First-principles data

Within PET-MAD-S 1.6 (machine-learned potential), BaSrAu2S2F2 in P4mm is found to have a V/N of 20 Å3/atom. Within DFT-PBEsol, Nb3Fe in P4/mmm is found to have a V/N of 16 Å3/atom. Within PET-OMat-S (machine-learned potential), V2FeCo3 in C2 (+3% biaxial strain in the (001) plane) is found to have a V/N of 12 Å3/atom. Within hybrid DFT (HSE06), VCr2AlB4 in Pmmm is found to have a V/N of 9 Å3/atom. Cu2O in Fm-3m was studied in DFT (r2SCAN), where its V/N equals 11 Å3/atom. As measured, Cu2O (Pn-3m) has a volume of 12.97 Å³/atom (diffraction). ordered Zr0.75Ti0.25Se2 in Cmmm was studied in GFN1-xTB (tight binding), where its V/N equals 24 Å3/atom. defect pyrochlore KTaO3 was studied in DFT (r2SCAN), where its V/N equals 15 Å3/atom. Measurements on KTaO3 (Pm-3m) find a volume of 12.69 Å³/atom (298 K, diffraction). Sr4Ca4Mg3Ag in P1 was studied in PET-OMAD-S (machine-learned potential), where its V/N equals 37 Å3/atom. Pt5Cu in Cmmm was studied in WC, where its V/N equals 15 Å3/atom. Y2AuZn in Fm-3m was studied in BLYP, where its V/N equals 24 Å3/atom. Within DFT (r2SCAN), Ba4SbBr5 in C2/m is found to have a V/N of 41 Å3/atom. SmScSi in I4/mmm (+1.2% biaxial strain in the (100) plane) was studied in SevenNet-l3i5 (machine-learned potential), where its V/N equals 24 Å3/atom. In experiments on unstrained SmScSi (I4/mmm), the volume is 23.48 Å³/atom (diffraction). CaHfN2 in P4/nmm was studied in vdW-DF-cx, where its V/N equals 16 Å3/atom. MgZn4SSe4 in R3m was studied in PET-OMat-S (machine-learned potential), where its V/N equals 24 Å3/atom. A15 V3Sn (-1.2% strain applied along the [111] axis) was studied in hybrid DFT (HSE06), where its V/N equals 15 Å3/atom. In experiments on unstrained V3Sn (Pm-3n), the volume is 15.35 Å³/atom (diffraction). Within optPBE-vdW, IrNiCuAl in Pmmm is found to have a V/N of 13 Å3/atom. Within PET-OMat-S (machine-learned potential), InB3P3As in Cm ((001) plane strained biaxially by +0.5%) is found to have a V/N of 16 Å3/atom. Within DFT (r2SCAN), Zr2PtNi in P21/m is found to have a V/N of 18 Å3/atom. SnBi4S7 in Cm (-1.5% strain applied along the [100] axis) was studied in DFT (r2SCAN), where its V/N equals 26 Å3/atom. Within PET-OMat-S (machine-learned potential), Fe3Co2Pt6Ni in Amm2 (at 4.5 gigapascals) is found to have a V/N of 13 Å3/atom. Sr2Pt4Ga3Al in P-4m2 was studied in PET-MAD-S 1.6 (machine-learned potential), where its V/N equals 20 Å3/atom. Within DFT (r2SCAN), InAl7N2Sb6 in Pmm2 (remark: doubtful: it relaxed to a cell whose proportions differ from the given one's by over 8%) is found to have a V/N of 24 Å3/atom. Within DFT-PBEsol, Si7Ge5 in Cm is found to have a V/N of 16 Å3/atom. Within DFT-PBEsol, TmCd3 in Pm-3m is found to have a V/N of 23 Å3/atom. Experiment gives TmCd3 (Cmcm) a volume of 22.60 Å³/atom (diffraction).